Computed values

formula & symmetry & system & functional & remark & result & observed \\
\hline
hexagonal tungsten disulphide & P6_3/mmc & under biaxial strain of +1% in the (0001) plane & LDA & without LO-TO splitting & ω_max(Γ) 438 cm-1 & WS2 (P63/mmc): highest zone-centre phonon = 438 cm⁻¹ (at 300 K, by infrared reflectance, on a pressed pellet) \\
orthorhombic HfWNb2O8 & Pmmm & - & MACE-MPA-0 (machine-learned potential) & doubtful: it relaxed to a cell whose proportions differ from the given one's by over 8% & bulk modulus K 190 GPa & - \\
trigonal Cd3S2Te & P3m1 & - & CHGNet 0.3.0 (machine-learned potential) & without LO-TO splitting & ω_max(Γ) 234 cm-1 & - \\
tetragonal CdHgTe2 & P-4m2 & - & PBEsol & - & bulk modulus K 42 GPa & - \\
monoclinic SrCa4Co5 & P2_1/m & - & PBE & - & mean atomic volume 23.2 Å³/atom & - \\
boron nitride & - & sheet & HSEsol & - & theoretical E_gap 5.76 eV & - \\
triclinic In3Al2P4Sb & P1 & lattice parameters set to In3Al2As4Sb values & PET-OMAD-S (machine-learned potential) & without LO-TO splitting & ω_max(Γ) 373 cm-1 & - \\
tetragonal InScN2 & P4/mmm & - & LDA & - & c33 335.4 GPa; c44 133.1 GPa; Poisson's ratio (Voigt–Reuss–Hill average) 0.247; aggregate compressional wave velocity VP 7.518 km s⁻¹; polycrystalline shear wave velocity 4.359 km s⁻¹; θD from the mean sound velocity 634.6 K & - \\
trigonal Ge2SbAsTe5 & P3m1 & - & HSE06@PBE & doubtful: the step to a band edge, which was taken from another method's bands, may not hold here & theoretical E_gap 0.30 eV & - \\
monoclinic In5Al3P4As4 & Cm & - & PBEsol & - & lowest q = 0 optical phonon frequency ν_opt (minus sign if imaginary) 43.02 cm-1 & - \\
rhombohedral Li8GeO6 & R-3 & +1.6% biaxial strain in (0001), no Poisson relaxation & PBEsol & - & average nearest-neighbour interatomic distance 1.937 Å; shortest Ge nearest-neighbour distance 1.969 Å; maximum first-shell Ge–neighbour separation r_max 1.969 Å & - \\
tetragonal HfZrGe2O8 & I-4 & - & SevenNet-l3i5 (machine-learned potential) & - & G_VRH 83.80 GPa; polycrystalline Young's modulus (Hill) 222.1 GPa; c11 376.3 GPa; c12 169.1 GPa; c13 137.8 GPa; c33 290.1 GPa & - \\
CuBi2LaSe5 & P3m1 & - & HSEsol & - & theoretical minimum direct energy gap 0.594 eV & - \\
rhombohedral CaZrP2 & R-3m & - & MACE-MPA-0 (machine-learned potential) & without LO-TO splitting & ω_max(Γ) 313 cm-1 & - \\
orthorhombic Al2BiPO8 & P222 & - & SevenNet-l3i5+D3(BJ) (machine-learned potential) & without LO-TO splitting & ω_max(Γ) 1037 cm-1 & - \\
hexagonal KCaLuH6 & P-6m2 & - & r2SCAN & - & electron band mass 0.70 m_e & - \\
tetragonal HfSiS & P4/nmm & P = 6 GPa & PBEsol & without LO-TO splitting & ω_max(Γ) 404 cm-1 & - \\
orthorhombic trilithium tantalate & Pmn2_1 & ε_[001] = +0.5%, uniaxial & HSE06 & - & theoretical E_gap 7.03 eV & unstrained Li3TaO4 (alloy, Fm-3m): band gap = 4.65 eV \\
monoclinic Sc2AlGaO6 & Cm & under biaxial strain of -2.4% in the (010) plane & optB88-vdW & - & theoretical minimum direct energy gap 2.902 eV & - \\
Bi2Se & P-3m1 & +1.2% uniaxial strain along [11-20] & PBE+D3(BJ) & - & theoretical E_gap 0.00 eV & - \\
monoclinic In4GaAlN6 & Cm & ε_[100] = -1.2%, uniaxial & r2SCAN & - & lattice parameter a 5.837 Å; b lattice parameter 10.30 Å; c 5.499 Å; calculated density 6.429 g/cm^3; average nearest-neighbour interatomic distance 1.994 Å; shortest Ga nearest-neighbour distance 1.946 Å & - \\
tetragonal La2YAlO6 & P4/mmm & lattice parameters set to La2ScAlO6 values & PBE & - & average nearest-neighbour interatomic distance 2.062 Å; average distance from the Y site to its 6 nearest neighbors 2.040 Å & - \\
orthorhombic RbV2O5 & Pmmn & - & LAK & - & total magnetic moment per atom 0.12 μB per atom & - \\
tetragonal YIn4N5 & I4/m & - & mBJ & - & hole effective mass mh* harmonically averaged over directions 0.654 m_e & - \\
trigonal Pb3C2Ge & P3m1 & P = 2 GPa & LDA & - & mean atomic volume 20.0 Å³/atom & - \\
hexagonal InGaO3 & - & lattice parameters set to LuGaO3 values & RPBE & - & electron band mass 0.20 m_e & - \\
rhombohedral LaYGeI2 & R3m & under biaxial strain of +1% in the (0001) plane & LDA & - & mean atomic volume 33.3 Å³/atom & - \\
trigonal In2Ga2Se3Te & P3m1 & - & PBE+D3(BJ) & - & formation enthalpy -0.41 eV/atom & - \\
tetragonal molybdenum(IV) oxide & P4_2nm & lattice parameters set to MnO2 values & revPBE & - & electronic DOS in a window of about ±0.4 eV centered on the Fermi energy 0.592 states/eV per atom & - \\
monoclinic Zr2As3PS12 & Pm & [001], [010] shear strain component = +0.75% & PBE & doubtful & mean electronic dielectric constant ε∞ 7.032; directionally averaged long-wavelength refractive index 2.652 & - \\
LuTlSe2 & R-3m & - & PBEsol & - & formation enthalpy -1.30 eV/atom & - \\
orthorhombic Ba2YGaS5 & Cmc2_1 & under biaxial strain of -0.5% in the (010) plane & MACE-MPA-0+D3(BJ) (machine-learned potential) & - & E(ε) − E(0) 0.311 meV per atom; mean in-plane stress (negative in compression) -0.382 GPa & - \\